{"formula": "ordered Sn0.5Ge0.5O2", "sg": "I-4m2, No. 119", "case": "(100) facet, t_film = 7.8 Å", "xc": "DFT (r2SCAN)", "ionization potential [eV]": 7.02}
{"formula": "AlInS3", "sg": "R3c, No. 161", "xc": "r²SCAN+rVV10", "harmonic mean of the directional hole effective masses [m_0]": 0.680, "Hill-averaged shear modulus G_H [GPa]": 42.09, "Hill-averaged Young's modulus [GPa]": 109.8, "Γ-point frequency of the computational cell's topmost phonon branch [cm-1]": 376.2, "mixing energy relative to Al2S3 and In2S3 in the R-3c structure [meV atom⁻¹]": 26.58, "VRH Poisson's ratio": 0.304}
{"formula": "HfTi2Fe", "sg": "P4/mmm, No. 123", "case": "(110) facet, t_film = 4.2 Å", "xc": "DFT (LDA)", "remark": "doubtful", "mean nearest-neighbour distance [Å]": 2.406, "extent of the slab's atomic coordinates along the surface normal [Å]": 1.970, "smallest interatomic separation [Å]": 2.267}
{"formula": "Ga6AsSb5", "sg": "Cm, No. 8", "xc": "PET-OMat-S (machine-learned potential)", "ΔE_f [eV atom⁻¹]": -0.16}
{"formula": "WSiC2", "sg": "P3m1, No. 156", "xc": "rev-vdW-DF2", "mean density of states in a window of roughly ±0.4 eV centred on E_F [states/eV per atom]": 0.386}
{"formula": "TiCrC2", "sg": "R-3m, No. 166", "case": "(11-20) facet, t_film = 8.8 Å", "xc": "DFT (r2SCAN)", "WF [eV]": 4.42}
{"formula": "corundum-type Ti2O3", "xc": "DFT (LDA)", "remark": "doubtful", "mean density of states in a window of roughly ±0.4 eV centred on E_F [states/eV per atom]": 0.475}
{"formula": "Ga4AlP5", "sg": "Imm2", "case": "(100) surface, 5.8 Å film", "xc": "DFT-PBE", "surface energy σ [J/m2]": 0.84}
{"formula": "cubic CaF2", "case": "(111) facet, t_film = 12.7 Å", "xc": "DFT-PBE", "surface energy σ [J/m2]": 0.37, "experiment": "surface energy 0.45 J/m² (single crystal, (111) face, low temperature, cleavage)"}
{"formula": "In5AlAs6", "sg": "P1, No. 1", "case": "Si_As (site 4 of 6), on 1 of 12 sublattice sites", "xc": "DFT (r2SCAN)", "lattice constant a [Å]": 4.218, "b-axis lattice constant [Å]": 7.440, "c-axis length [Å]": 11.30, "⟨d_NN⟩ (dopant site, 4-fold coordination) [Å]": 2.554, "volumetric strain based on volume per atom [%]": -0.138}
{"formula": "HfPt2Se5Te", "sg": "Cm, No. 8", "xc": "PBE+D3(BJ)", "ΔE_f [eV atom⁻¹]": -0.59}
{"formula": "Co4Mn3WP4", "sg": "Pm, No. 6", "xc": "DFT-PBE", "theoretical density [g/cm3]": 8.470, "mean nearest-neighbour distance [Å]": 2.276, "lattice constant a [Å]": 5.887, "b-axis lattice constant [Å]": 3.506, "c-axis length [Å]": 6.728, "β angle of the conventional unit cell [degrees]": 90.15}
{"formula": "Ti3NiSi4", "sg": "Pm", "xc": "MS2", "mean density of states in a window of roughly ±0.4 eV centred on E_F [states/eV per atom]": 0.544}
{"formula": "Fe3Co2Pt", "sg": "P4/mmm", "case": "(110) surface, 7.8 Å film", "xc": "SevenNet-0 (machine-learned potential)", "surface energy σ [J/m2]": 1.90}
{"formula": "hcp Cu", "case": "(0001) facet, t_film = 10.3 Å", "xc": "DFT-PBEsol", "surface energy σ [J/m2]": 1.63, "experiment": "Cu (Fm-3m): mean surface energy 1.72 J/m² (solid at melting point)"}
{"formula": "RbCuTe", "sg": "P4/nmm, No. 129", "case": "(100) facet, t_film = 4.7 Å", "xc": "DFT-PBEsol", "remark": "doubtful: it includes the strain energy of another functional's geometry", "surface energy σ [J/m2]": 0.21}
{"formula": "Pb3SSeTe", "sg": "I4mm", "case": "(100) surface, 4.4 Å film", "xc": "DFT-PBE", "remark": "doubtful: it includes the strain energy of another functional's geometry", "surface energy σ [J/m2]": 0.13}
{"formula": "Al6As2PSb3", "sg": "Cm", "xc": "CHGNet 0.3.0 (machine-learned potential)", "cell volume per atom [Å³ per atom]": 25.7}
{"formula": "ordered Zr0.5Hf0.5O2", "sg": "P2_1/m, No. 11", "case": "(010) facet, t_film = 3.4 Å", "xc": "DFT-PBEsol", "surface energy σ [J/m2]": 1.07}
{"formula": "β-Y2Si2O7", "case": "(110) facet, t_film = 10.7 Å", "xc": "DFT (LDA)", "ionization potential [eV]": 6.52}
{"formula": "TiRh", "sg": "P-6m2, No. 187", "case": "(11-20) facet, t_film = 8.6 Å", "xc": "WC", "remark": "doubtful: it includes the strain energy of another functional's geometry", "surface energy σ [J/m2]": 1.93}
{"formula": "alpha-Sn", "sg": "Fd-3m", "xc": "DFT (r2SCAN)", "mean density of states in a window of roughly ±0.4 eV centred on E_F [states/eV per atom]": 0.060}
{"formula": "HfSnS4", "sg": "Imma, No. 74", "xc": "PET-OMAD-S (machine-learned potential)", "bulk modulus [GPa]": 43}
{"formula": "6R-TaS2", "case": "ultrathin sheet, number of layers: 3", "xc": "r²SCAN+D3(BJ)-ATM+SOC", "computed bandgap [eV]": 0.00}
{"formula": "LiCuCl2", "sg": "P3m1, No. 156", "case": "(11-20) facet, t_film = 7.8 Å", "xc": "DFT-PBE", "ionization potential [eV]": 5.31}
{"formula": "zinc-blende CdTe", "sg": "F-43m", "case": "(110) surface, 11.7 Å film", "xc": "DFT (r2SCAN)", "computed bandgap [eV]": 1.67, "experiment": "bulk CdTe (F-43m): band gap 1.44 eV"}
{"formula": "zinc-blende Si0.5Ge0.5", "sg": "F-43m, No. 216", "case": "(110) facet, 5.9-Å-thick slab passivated with hydrogen", "xc": "DFT-PBEsol", "EA [eV]": 3.25}
{"formula": "ordered AlP0.2As0.8", "sg": "R3m, No. 160", "case": "(11-20) facet, t_film = 8.0 Å", "xc": "hybrid DFT (HSE06)", "computed bandgap [eV]": 1.88}
{"formula": "ordered Si0.5Ge2.5N4", "sg": "Pm, No. 6", "case": "C_N (site 1 of 8), on 1 of 16 sublattice sites", "xc": "PBE0@PBE", "computed widest gap in the density of states around E_F [eV]": 2.599, "computed energy gap between occupied and unoccupied states [eV]": 2.599, "net μ_spin per cell [Bohr magnetons]": 1, "maximum spin magnetic moment on a single atom [Bohr magnetons]": 0.241}
{"formula": "ordered Sn0.25Si0.25Ge0.5", "sg": "Pmn2_1, No. 31", "case": "(100) facet, 8.2-Å-thick slab passivated with hydrogen", "xc": "DFT (r2SCAN)", "ionization potential [eV]": 4.69}
{"formula": "CuPt-ordered InGaP2", "sg": "R3m", "case": "(11-20) surface, 8.0 Å film", "xc": "DFT (r2SCAN)", "ionization potential [eV]": 5.56}
{"formula": "La2AsN", "sg": "P4/mmm", "xc": "DFT-PBE", "computed bandgap [eV]": 0.00}